First-principles data

compound  space group  case  experimental value  method  remark  result
zinc-blende AlAs  F-43m  -  band gap 2.16 eV (approximate)  WC  -  calculated band gap 1.34 eV
SrIrNiB2  I-4m2  -  -  PBEsol  -  calculated band gap 0.00 eV
NaLiZrF6  P312  -  -  PBEsol  -  bulk modulus 50 GPa
trigonal Se  P3121  +1.5% uniaxial strain along [1-100]  unstrained Se (P3121): volume 26.10 Å³/atom (diffraction)  optB88-vdW  doubtful: it relaxed to a cell whose proportions differ from the given one's by over 8%  volume 27.1 Å³/atom
Hf4O  Pm-3m  -  -  sX-LDA  -  calculated band gap 0.00 eV
MgIr3  Imm2  -1.5% biaxial strain in the (001) plane  -  r2SCAN  -  density of states within about 0.2 eV of the Fermi level 0.433 states/eV per atom; mean Fermi velocity 6.002 10⁵ m/s; energy relative to the unstrained cell 10.56 meV/atom; mean in-plane stress, positive in tension -8.120 GPa
In2Al3P3As2  R3m  at the lattice parameters of In2Ga3P3As2  -  HISS  -  calculated smallest direct gap 2.228 eV
Ti4CSb2P  P-3m1  -  -  r2SCAN  -  volume 16.4 Å³/atom
Cd2Cu2SiGe  P-6m2  -  -  PBEsol+U  -  calculated band gap 0.00 eV
SrPbCu2As2  P-3m1  at the lattice parameters of SrBaCu2As2  -  PET-OMat-S (machine-learned potential)  -  lowest optical phonon at the zone centre (negative if imaginary) 32.15 cm⁻¹
V3W  Fm-3m  -  -  HSE06  -  lowest optical phonon at the zone centre (negative if imaginary) 200.4 cm⁻¹
SnCd4SeTe4  R3m  -  -  vdW-DF3-opt1  -  calculated smallest direct gap 0.373 eV